Compound, Space group, System, Functional, Remark, Result, measured
CoPt4Ge3, I4/mmm, -, PBEsol, -, mean density of states in a window of roughly ±0.4 eV centred on EF 0.662 states/eV per atom; maximum zone-centre phonon frequency ω_max of the modelled cell 203.1 1/cm; max. atomic spin moment ms 1.498 μ_B, -
Co3RuNi4Si4, P-1, (100)-plane biaxial strain: +2%, r2SCAN+SOC, -, theoretical energy band gap 0.00 eV, -
Sc4TaCd5, P4/mmm, -, r2SCAN, -, elastic stiffness coefficient c33 98.74 GPa; elastic stiffness coefficient c44 71.54 GPa; Poisson's ratio (Voigt–Reuss–Hill average) 0.331, -
AgHS, Aem2, -, r2SCAN+D3(BJ), -, hole effective mass (harmonic mean over directions) 0.531 m_0, -
CaCu2Zn3O6, P31m, -, BLYP, -, magnetic moment per atom 0.00 μB per atom, -
CdI2-type SiS2, -, P = 2 GPa, HSE06+D3, -, ΔV/V -6.232 %, -
layered perovskite Sr2VO4, -, -, r2SCAN, -, mean density of states in a window of roughly ±0.2 eV centred on EF 0.282 states/eV per atom; spin polarization P close to the Fermi level 96.93 %; max. atomic spin moment ms 0.997 μ_B, -
Ti5Co3, P4/mmm, P = 12 GPa, r2SCAN, -, lattice parameter a 2.927 Å; c-axis length 12.31 Å; theoretical density 6.551 g/cm3; average nearest-neighbor distance 2.532 Å; minimum distance from Co to its nearest neighbors 2.519 Å; longest Co–neighbour distance in the first coordination sphere 2.927 Å, -
SnTeS4, P1, -, HSE06+D3, -, theoretical density 4.157 g/cm3; average nearest-neighbor distance 2.473 Å; lattice parameter a 8.317 Å; b-axis lattice constant 8.435 Å; c-axis length 9.946 Å, -
BaSrIn2P2, P-3m1, -, MACE-MPA-0 (machine-learned potential), -, formation energy from the elements -0.62 eV/atom, -
V5Ge, P-62m, in the unit cell of Ti5Ge, HSE06, -, theoretical energy band gap 0.00 eV, -
CdHg2ZnS4, C2, -, r2SCAN, -, V/N 24.1 Å³/atom, -
CaPb4Se5, I4/m, -, HSE06, -, formation energy from the elements -0.92 eV/atom, -
Cd2Pt6Si, C2/m, -, HSE06, -, theoretical energy band gap 0.00 eV, -
Ba2Y2S5, Ima2, -, r2SCAN, -, hole effective mass (harmonic mean over directions) 0.551 m_0, -
ErTi2Ga4, I4/mmm, (001)-plane biaxial strain: +1%, PBEsol, doubtful: the cell may not be fully relaxed, c-axis length 5.301 Å; minimum distance from Er to its nearest neighbors 2.889 Å; longest Er–neighbour distance in the first coordination sphere 2.889 Å; out-of-plane strain ε⊥ for the (001) orientation -1.216 %, "unstrained ErTi2Ga4 (I4/mmm): a = 6.706, c = 5.47 Å (diffraction)"
Co3Ru2, P4/mmm, -, PBEsol, -, elastic stiffness coefficient c13 210.0 GPa; elastic stiffness coefficient c33 409.7 GPa; elastic stiffness coefficient c44 221.7 GPa; max. atomic spin moment ms 1.702 μ_B; Poisson's ratio (Voigt–Reuss–Hill average) 0.255; longitudinal acoustic velocity (polycrystalline average) 6.733 km s⁻¹, -
C8H7BrO2, P-1, P = 4 GPa, LDA, -, me* 5.51 m_0, -
InSiS3, P-31m, uniaxial strain ∥ [1-100]: +3%, LDA, -, theoretical lowest direct bandgap 1.736 eV, -
rocksalt HgS, -, -, r2SCAN, -, mean density of states in a window of roughly ±0.2 eV centred on EF 0.446 states/eV per atom; mean Fermi velocity ⟨vF⟩ 5.134 10⁵ m/s; ΔE relative to R3m 149.8 meV/atom, -
Pd5Cu4, I4/mmm, (100)-plane biaxial strain: -1%, EAM (force field), -, E_strain 1.902 meV/atom; average in-plane stress (σxx + σyy)/2 (tensile > 0) -2.233 GPa, -
Ga3B3As4P2, P3m1, -, SevenNet-l3i5 (machine-learned potential), -, compression modulus 83 GPa, -
Zr4HfSiN2, P-6m2, (0001)-plane biaxial strain: +1.2%, mBEEF, -, mean density of states in a window of roughly ±0.2 eV centred on EF 0.600 states/eV per atom, -
VNi, P4/nmm, -, PET-OMat-S (machine-learned potential), -, compression modulus 198 GPa, -